{"formula": "rock-salt lead telluride", "sg": "Fm-3m, no. 225", "xc": "PBEsol", "Hill-averaged Poisson ratio": 0.247, "longitudinal wave velocity of the polycrystalline aggregate [km s⁻¹]": 3.132, "transverse acoustic velocity vT in polycrystalline form [km s⁻¹]": 1.814, "ΘD (elastic) [K]": 186.1, "observed": "Poisson's ratio = 0.26, longitudinal speed of sound = 2910 m/s (rock-salt, ultrasonic), transverse speed of sound = 1610 m/s (rock-salt, ultrasonic), Debye temperature = 125 K (cubic, single crystal)"}
{"formula": "rock-salt SrS", "sg": "Fm-3m", "case": "+3% shear strain between [001] and [110]", "xc": "PBEsol", "Hill-averaged Poisson ratio": 0.233, "longitudinal wave velocity of the polycrystalline aggregate [km s⁻¹]": 5.154, "transverse acoustic velocity vT in polycrystalline form [km s⁻¹]": 3.040, "ΘD (elastic) [K]": 336.1}
{"formula": "cobalt sulfarsenide (CoAsS)", "sg": "P2₁3, no. 198", "xc": "PBEsol", "Hill-averaged Poisson ratio": 0.202, "longitudinal wave velocity of the polycrystalline aggregate [km s⁻¹]": 6.922, "transverse acoustic velocity vT in polycrystalline form [km s⁻¹]": 4.232, "ΘD (elastic) [K]": 579.2}
{"formula": "rock-salt barium sulfide", "case": "biaxially strained by +0.75% in the (111) plane", "xc": "PBEsol", "Hill-averaged Poisson ratio": 0.260, "longitudinal wave velocity of the polycrystalline aggregate [km s⁻¹]": 4.256, "transverse acoustic velocity vT in polycrystalline form [km s⁻¹]": 2.424, "ΘD (elastic) [K]": 252.3}
{"formula": "pyrite-type ruthenium disulfide", "sg": "Pa-3, no. 205", "xc": "PBEsol", "Hill-averaged Poisson ratio": 0.226, "longitudinal wave velocity of the polycrystalline aggregate [km s⁻¹]": 7.692, "transverse acoustic velocity vT in polycrystalline form [km s⁻¹]": 4.579, "ΘD (elastic) [K]": 619.2}
{"formula": "rock-salt LaSb", "sg": "Fm-3m", "xc": "PBE", "Hill-averaged Poisson ratio": 0.264, "longitudinal wave velocity of the polycrystalline aggregate [km s⁻¹]": 3.845, "transverse acoustic velocity vT in polycrystalline form [km s⁻¹]": 2.178, "ΘD (elastic) [K]": 220.3, "observed": "Debye temperature = 211 K"}
{"formula": "zinc-blende mercury telluride", "xc": "PBEsol", "Hill-averaged Poisson ratio": 0.348, "longitudinal wave velocity of the polycrystalline aggregate [km s⁻¹]": 2.785, "transverse acoustic velocity vT in polycrystalline form [km s⁻¹]": 1.345, "ΘD (elastic) [K]": 138.1, "observed": "Poisson's ratio = 0.344 (isotropic average of measured elastic constants), longitudinal speed of sound = 2.76 km/s (298 K), Debye temperature = 142.8 K (from elastic constants, limit T to 0 K)"}
{"formula": "B1 zinc oxide", "xc": "PBE", "Hill-averaged Poisson ratio": 0.336, "longitudinal wave velocity of the polycrystalline aggregate [km s⁻¹]": 6.133, "transverse acoustic velocity vT in polycrystalline form [km s⁻¹]": 3.050, "ΘD (elastic) [K]": 470.8, "observed": "ZnO (P63mc): Poisson's ratio = 0.358 (single crystal), longitudinal speed of sound = 6.33 km/s; ZnO (wurtzite, P63mc): transverse speed of sound = 2945 m/s, or 2.945 km/s, Debye temperature = 400 K (300 K)"}
{"formula": "B2 IrAl", "sg": "Pm-3m", "case": "at 10 GPa", "xc": "PBEsol", "Hill-averaged Poisson ratio": 0.322, "longitudinal wave velocity of the polycrystalline aggregate [km s⁻¹]": 5.662, "transverse acoustic velocity vT in polycrystalline form [km s⁻¹]": 2.899, "ΘD (elastic) [K]": 412.3}
{"formula": "cubic potassium fluorosilicate", "sg": "Fm-3m, no. 225", "xc": "PBEsol", "Hill-averaged Poisson ratio": 0.293, "longitudinal wave velocity of the polycrystalline aggregate [km s⁻¹]": 3.663, "transverse acoustic velocity vT in polycrystalline form [km s⁻¹]": 1.982, "ΘD (elastic) [K]": 269.4}
{"formula": "copper aluminum ditelluride (CuAlTe₂)", "sg": "R-3m, no. 166", "xc": "PBEsol", "Hill-averaged Poisson ratio": 0.395}
{"formula": "rock-salt CaS", "sg": "Fm-3m", "xc": "PBEsol", "Hill-averaged Poisson ratio": 0.222, "longitudinal wave velocity of the polycrystalline aggregate [km s⁻¹]": 6.631, "transverse acoustic velocity vT in polycrystalline form [km s⁻¹]": 3.963, "ΘD (elastic) [K]": 463.7}
{"formula": "WHfN2", "sg": "P-6m2", "xc": "PBEsol", "Hill-averaged Poisson ratio": 0.231, "longitudinal wave velocity of the polycrystalline aggregate [km s⁻¹]": 6.318, "transverse acoustic velocity vT in polycrystalline form [km s⁻¹]": 3.737, "ΘD (elastic) [K]": 557.8}
{"formula": "CsIn", "sg": "Fd-3m, no. 227", "xc": "PBEsol", "Hill-averaged Poisson ratio": 0.236, "longitudinal wave velocity of the polycrystalline aggregate [km s⁻¹]": 2.347, "transverse acoustic velocity vT in polycrystalline form [km s⁻¹]": 1.380, "ΘD (elastic) [K]": 136.8}
{"formula": "antifluorite magnesium stannide", "xc": "PBEsol", "Hill-averaged Poisson ratio": 0.232, "longitudinal wave velocity of the polycrystalline aggregate [km s⁻¹]": 4.786, "transverse acoustic velocity vT in polycrystalline form [km s⁻¹]": 2.829, "ΘD (elastic) [K]": 316.8, "observed": "Debye temperature = 240 K"}
{"formula": "B3 beryllium telluride", "case": "at 2 GPa", "xc": "PBEsol", "Hill-averaged Poisson ratio": 0.243, "longitudinal wave velocity of the polycrystalline aggregate [km s⁻¹]": 4.847, "transverse acoustic velocity vT in polycrystalline form [km s⁻¹]": 2.824, "ΘD (elastic) [K]": 335.8}